Computed values

DFT (r2SCAN) gives Pd$_5$Cd (space group P4/mmm, No. 123) (remark: without LO-TO splitting) a maximum zone-center phonon frequency (no LO-TO splitting) of 207 cm-1.
hybrid DFT (HSE06) predicts that wolframite-type GaTaO4 (space group P2/c) (+2.4% biaxial strain in the (001) plane, other dimensions held) (remark: without LO-TO splitting) has a maximum zone-center phonon frequency (no LO-TO splitting) of 801 cm-1.
DFT (PBEsol) gives ScO2 (space group C2/m) (remark: without LO-TO splitting) a maximum zone-center phonon frequency (no LO-TO splitting) of 943 cm-1.
DFT-LDA predicts that GePb$_2$Te$_3$ (space group P$\bar{3}$m1, No. 164) (at a pressure of 2 GPa) (remark: without LO-TO splitting) has a maximum zone-center phonon frequency (no LO-TO splitting) of 152 cm-1.
DFT (r2SCAN) predicts that ScSbNi2O6 (space group R3) (-1.5% biaxial strain in the (11-20) plane) (remark: not the ground state; without LO-TO splitting) has a maximum zone-center phonon frequency (no LO-TO splitting) of 718 cm-1. Experimentally, unstrained ScSbNi2O6 (R3) has a highest zone-centre phonon of 723 cm⁻¹ (polycrystal, unpolarised Raman).
rVV10 predicts that AlFBrI (space group R3m, No. 160) (remark: without LO-TO splitting) has a maximum zone-center phonon frequency (no LO-TO splitting) of 333 cm-1.
CHGNet 0.3.0 (machine-learned potential) predicts that FeCo$_2$Sb (space group I4/mmm, No. 139) (-0.5% (001) biaxial strain) (remark: without LO-TO splitting) has a maximum zone-center phonon frequency (no LO-TO splitting) of 162 cm-1.
MACE-MPA-0 (machine-learned potential) predicts that CaAg$_2$ (space group Imma, No. 74) (-1.5% (010) biaxial strain) (remark: without LO-TO splitting) has a maximum zone-center phonon frequency (no LO-TO splitting) of 165 cm-1.
rVV10 gives TiSO (space group P21212) (remark: without LO-TO splitting) a maximum zone-center phonon frequency (no LO-TO splitting) of 555 cm-1.
hybrid DFT (HSE06) predicts that BaRh2GeAs (space group I4mm) (+3% biaxial strain in the (001) plane) (remark: without LO-TO splitting) has a maximum zone-center phonon frequency (no LO-TO splitting) of 243 cm-1.
DFT (r2SCAN) gives CsRbHg2Bi2 (space group P4mm) (remark: without LO-TO splitting) a maximum zone-center phonon frequency (no LO-TO splitting) of 84 cm-1.
DFT (r2SCAN) gives Mn$_3$N (space group P6$_3$22, No. 182) (remark: not the ground state; without LO-TO splitting) a maximum zone-center phonon frequency (no LO-TO splitting) of 516 cm-1.
DFT (PBEsol) predicts that Hf$_2$V$_2$C$_3$ (space group I4/mmm, No. 139) (remark: without LO-TO splitting) has a maximum zone-center phonon frequency (no LO-TO splitting) of 814 cm-1.
r²SCAN+D3(BJ) predicts that SnPtS$_2$Se$_2$ (space group C2/m, No. 12) (uniaxial [001] strain of -0.8%) (remark: without LO-TO splitting) has a maximum zone-center phonon frequency (no LO-TO splitting) of 331 cm-1.
DFT (r2SCAN) gives MgCd3Se4 (space group P-43m) (remark: without LO-TO splitting) a maximum zone-center phonon frequency (no LO-TO splitting) of 275 cm-1.
hybrid DFT (HSE06) predicts that TaW5Ti2 (space group I4/mmm) (remark: without LO-TO splitting) has a maximum zone-center phonon frequency (no LO-TO splitting) of 297 cm-1.